Simulation summary

* zinc tantalum niobium nitride (Zn<sub>4</sub>TaNbN<sub>6</sub>) [#5]: r2SCAN+rVV10 calculated energy gap 1.90 eV
* Rb2H2Se [C2/c], on the lattice of Rb2H2Te: hybrid DFT (HSE06) calculated energy gap 3.44 eV
* hafnium copper silicide (HfCuSi<sub>2</sub>) [#129], under biaxial strain of -1.2% in the (001) plane: hybrid DFT (HSE06) calculated energy gap 0.00 eV
* lanthanum sulfide (La<sub>2</sub>S<sub>3</sub>) [#15]: DFT-PBEsol calculated energy gap 1.99 eV [measured: La2S3 (phase not stated): band gap = 2.91 eV]
* AlPS3Se [P1]: hybrid DFT (HSE06) calculated energy gap 3.03 eV
* AgGa<sub>3</sub>As<sub>2</sub>Se<sub>2</sub> [#115], under biaxial strain of +1.2% in the (110) plane: hybrid DFT (HSE06) calculated energy gap 0.82 eV
* SiH<sub>3</sub>Br [#31]: r2SCAN+D3(BJ) calculated energy gap 4.96 eV
* sodium silver indium chloride (NaAg<sub>2</sub>InCl<sub>6</sub>) [#146], under biaxial strain of -1.5% in the (0001) plane: hybrid DFT (HSE06) calculated energy gap 3.34 eV
* potassium rubidium bismuth fluoride (K<sub>2</sub>RbBiF<sub>6</sub>) [#146], under biaxial strain of +3% in the (11-20) plane, other dimensions fixed: DD-RSH-CAM calculated energy gap 9.47 eV
* Cu<sub>2</sub>TeBr<sub>6</sub> [#148], uniaxial [1-100] strain of -1.2%: r2SCAN+D3(BJ) calculated energy gap 1.43 eV
* NaAsS<sub>2</sub> [#166], using the NaAsSe<sub>2</sub> cell parameters: DFT (r2SCAN) calculated energy gap 1.08 eV [measured: unstrained NaAsS2 (P21/c): band gap = 2.23 eV]
* CdGaSbSe [#160], under biaxial strain of -3% in the (0001) plane: DFT (r2SCAN) calculated energy gap 0.45 eV
* rutile-type SiO<sub>2</sub>: hybrid DFT (HSE06) calculated energy gap 7.65 eV [measured: optical gap = 8.75 eV (single crystal, 290 K, optical absorption threshold)]
* ZrGeO<sub>4</sub> [#65], under biaxial strain of +1.5% in the (001) plane: DD-PBE0 calculated energy gap 3.49 eV
* CaFeOTe [#11], using the CaFeOSe cell parameters: hybrid DFT (HSE06) calculated energy gap 2.28 eV
* scandium indium aluminum nitride (ScInAl<sub>2</sub>N<sub>4</sub>) [#115], under biaxial strain of -1.2% in the (100) plane: hybrid DFT (HSE06) calculated energy gap 3.10 eV
* Li<sub>2</sub>AcAlSe<sub>3</sub>S [#8]: SCAN+rVV10 calculated energy gap 2.64 eV
* Ba2SrIn2AsP3 [Cm]: hybrid DFT (HSE06) calculated energy gap 0.91 eV
* rubidium silver hydride (RbAgH<sub>3</sub>) [#139]: hybrid DFT (HSE06) calculated energy gap 2.31 eV
* lanthanum platinum copper carbide (La<sub>2</sub>PtCuC) [#123], using the La<sub>2</sub>CoCuC cell parameters: hybrid DFT (HSE06) calculated energy gap 0.00 eV
* Zr<sub>2</sub>Cd<sub>3</sub> intermetallic [#129]: vdW-DF-cx calculated energy gap 0.00 eV
* Mg<sub>3</sub>Y<sub>2</sub>Lu intermetallic [#123]: rMS-RPBEl calculated energy gap 0.00 eV
* AgInGeO<sub>4</sub> [#82]: GW (G₀W₀@r2SCAN) calculated energy gap 2.38 eV
* Al<sub>7</sub>P<sub>5</sub>Sb<sub>2</sub> [#160]: DFT (r2SCAN) calculated energy gap 0.47 eV